Calculated properties

LDA run on HfSn₃S₃Se₅ (P3m1), Cl_{S} (site 3 of 3), 1 in every 9 substituted (remark: doubtful: it includes the strain energy of another functional's geometry) finished: substitution energy = -0.41 eV
PBEsol run on InBiTe₂ (R3m), (112̄0) facet, 6.6 Å thick layer finished: calculated smallest direct gap = 0.252 eV
HISS run on α-sodium metavanadate (C2/c), (110) facet, 13.8 Å thick layer finished: calculated smallest direct gap = 5.326 eV [expt.: bulk NaVO3 (C2/c): band gap = 3.1 eV (powder, 295 K, diffuse reflectance)]
TM run on Bi₂Sb₄Se₉ (P1̄) (remark: doubtful: it includes the strain energy of another functional's geometry) finished: formation energy = -0.32 eV/atom
HSE06 run on CsCl-type GdCu, (110) facet, 9.7 Å thick layer finished: work function = 3.09 eV
PBEsol run on Sr₂NiO₃Cl (P4/nmm), (100) facet, 9.5 Å thick layer finished: magnetic moment = 0.14 μB/atom
PET-MAD-S 1.6 (machine-learned potential) run on Mg₂LaZn₃ (P6/mmm), Cu_{Mg}, 1 in every 12 substituted finished: substitution energy = -0.18 eV
r²SCAN run on Sn5Ge10Si (P3m1), neutral Li interstitial, 48-atom cell, from the pure elements (remark: doubtful: it includes the strain energy of another functional's geometry) finished: formation energy = 0.31 eV
r²SCAN run on 4Hc-TaSe2 (P63mc), Sn substituting for Ta (site 1 of 2), 1 in 12 (remark: doubtful: it includes the strain energy of another functional's geometry) finished: substitution energy = 3.50 eV
r²SCAN run on Ti2IrSi2 (C2/m), (010) surface, 3.9 Å film finished: mean distance to the nearest neighbour = 2.451 Å, distance between the film's outermost nuclei = 2.800 Å, shortest distance between two atoms = 2.385 Å
r2SCAN+D3(BJ)-ATM run on Sc₂VAlO₆ (R3), N_{O} (site 2 of 2), doped with 16.7% nitrogen finished: net spin moment of the cell = 1 μB, largest spin moment on one atom = 0.813 μB
HSE06 run on Zr3TiPt4Pd8 (I4/mmm) finished: energy of mixing from ZrPtPd2 and TiPtPd2 in the P4/mmm structure = 3.016 meV/atom
PBEsol run on Y₂CrPt₃Si₄ (P4̄m2) finished: density of states within about 0.4 eV of the Fermi level = 0.412 states/eV per atom, spin polarisation near the Fermi level = -2.87 %, largest spin moment on one atom = 2.057 μB
r²SCAN run on BeCd₄SeS₄ (P1) finished: bulk modulus = 65 GPa
HISS+SOC run on TaGaOCl4 (C2), sheet, 3 layers finished: calculated smallest direct gap = 3.367 eV, hole mass (harmonic mean over directions) = 0.698 m_e
r²SCAN run on Ti4CuAl3 (P4/mmm), Ge substituting for Al (site 2 of 2), 1 in 12 finished: lattice constant a = 2.804 Å, lattice constant c = 15.76 Å, mean distance from the doped site to its 12 nearest neighbours = 2.829 Å, change in volume per atom = -0.413 %
HISS run on Pb₂Ti₄O₉F₂ (C2/m), v_{Ti}× (next to 1 F and 5 O), 34 atoms per supercell (remark: doubtful) finished: calculated widest gap near the Fermi level = 1.227 eV [expt.: undoped Pb2Ti4O9F2 (C2/m): band gap = 3.0 eV (powder, UV-visible diffuse reflectance)]
PBEsol run on Sr₂Zn₃O₅ (Immm), v_{Zn}× (4-fold site), relative to the pure elements, supercell of 50 atoms finished: formation energy = 2.88 eV
r2SCAN+D4 run on barium triselenide (BaSe₃) (Cmcm), (001) facet, 11.7 Å thick layer finished: ionization potential = 4.66 eV
MACE-MPA-0 (machine-learned potential) run on Co₃Ag₂Cu₃ (P3m1) finished: formation energy = 0.20 eV/atom
rVV10 run on Zr₃TaSe₇Te (Cm), Zrᵢ×, relative to the pure elements, supercell of 36 atoms finished: formation energy = -1.49 eV
HSE06 run on Ga₆AlAsSb₆ (R3m), v_{Sb}× (site 1 of 6), 42 atoms per supercell finished: density of states within about 0.4 eV of the Fermi level = 0.102 states/eV per atom
r²SCAN run on Mg₃CdZn₂S₆ (Cm), Bi_{Mg} (site 1 of 3), 1 in every 9 substituted finished: substitution energy = 4.37 eV
HSE06+D3 run on PbRuO3 (P21/m) finished: volume = 13.1 Å³/atom